DFT results

formula, space group, case, experiment, functional, remark, result
orthorhombic ordered Ga0.5Al0.5N, Pmn2_1, at 6 GPa, -, TPSS, -, V/N 10.7 Å3/atom
α-Mg3Sb2, -, -, band gap = 0.82 eV (hexagonal), r2SCANh, -, theoretical E_gap 0.95 eV
orthorhombic PbBi2HfO6, Pmm2, -, -, DFT (PBEsol), -, formation energy -1.69 eV per atom
Bi2Te3, -, sheet, -, PBE+D3(BJ), -, conduction band minimum below the vacuum level 4.31 eV
orthorhombic IrPdSi2, Pmn2_1, -, -, DFT (PBEsol), -, V/N 14.3 Å3/atom
monoclinic Ga2AlBN4, Pm, (001)-plane biaxial strain: -1%, -, DFT (PBE), doubtful, hole conductivity effective mass (directional harmonic mean) 0.575 m_0
cubic CsBiO3, Pm-3m, in the unit cell of RbBiO3, -, DFT (LDA), -, compression modulus 120 GPa
monoclinic MgCd2SeTe2, Cm, +3% [010] uniaxial strain, -, r2SCAN+D4, -, theoretical minimum direct energy gap 1.560 eV
rhombohedral Ga2Se2Te, R-3m, -, Ga2Se2Te (I41md): volume = 28.26 Å³/atom (diffraction), r2SCAN+rVV10, -, V/N 23.6 Å3/atom
trigonal ordered Cd0.5Hg0.5BeS2, P3m1, +0.75% [0001] uniaxial strain, -, DFT (PBEsol), doubtful, mean high-frequency relative permittivity 6.917
trigonal ordered Ga0.5Al0.5BN2, P3m1, (0001)-plane biaxial strain: -0.75%, -, DFT (PBEsol), -, unit-cell parameter a 2.834 Å; c lattice constant 18.99 Å; D_calc 4.384 g cm⁻³; mean NN distance 1.671 Å; shortest bond length from B to its first coordination sphere 1.511 Å; longest B bond length in the first coordination shell 1.721 Å
orthorhombic ordered Ge0.5Si0.5O2, Cmmm, (001)-plane biaxial strain: -0.8%, -, SevenNet-l3i5 (machine-learned potential), -, strain-induced change in total energy 1.493 meV per atom; average in-plane stress (tensile positive) -3.463 GPa